DFT results

With r²SCAN, we obtain for Pd4Co4Si3Ge (space group Pm) an atomic volume of 12.7 Å3/atom.

With GGA-PBEsol, we obtain for K$_2$GeI$_4$ (space group I4/mmm) an atomic volume of 41.6 Å3/atom.

Calculations on C$_{10}$H$_4$N$_2$S$_2$ (space group P2$_1$/c) with r2SCAN+D4 yield an atomic volume of 12.3 Å3/atom. As measured, C10H4N2S2 (P21/c) has a volume of 12.86 Å³/atom (293 K, diffraction).

Calculations on InAlO$_3$ (space group R3c) (-0.5% biaxial strain in the (0001) plane) with PET-MAD-S 1.6 (machine-learned potential) yield an atomic volume of 10.1 Å3/atom.

Calculations on CsLiZrF$_6$ (space group P312) (+1.5% biaxial strain in the (0001) plane) with r²SCAN yield an atomic volume of 18.8 Å3/atom.

With DFT-LDA, we obtain for RhCu7 (space group Fm-3m) an atomic volume of 11.3 Å3/atom.

With GGA-PBEsol, we obtain for AgAu$_5$Sn$_4$Sb$_4$ (space group P$\bar{1}$) (at 1 GPa) an atomic volume of 23.5 Å3/atom.

Calculations on PdNi2In (space group I-4m2) with r²SCAN yield an atomic volume of 13.9 Å3/atom.

Calculations on hexagonal LiO (space group P63/mmc) (-4.5% biaxial strain in the (10-10) plane) with GGA-PBEsol yield an atomic volume of 7.4 Å3/atom. When unstrained LiO (P63/mmc) is measured, the volume is 8.47 Å³/atom (diffraction).

With r²SCAN, we obtain for Cu6BiSbSe8 (space group Amm2) (+2.4% biaxial strain in the (001) plane) an atomic volume of 23.4 Å3/atom.

With HSE, we obtain for lead metastannate (space group Fd$\bar{3}$m) an atomic volume of 14.9 Å3/atom. In the lab, PbSnO3 (Fd-3m) shows a volume of 15.39 Å³/atom (diffraction).

Calculations on MgGeO$_2$ (space group Cm) with rev-vdW-DF2 (remark: doubtful: it relaxed to a cell whose proportions differ from the given one's by over 8%) yield an atomic volume of 13.6 Å3/atom.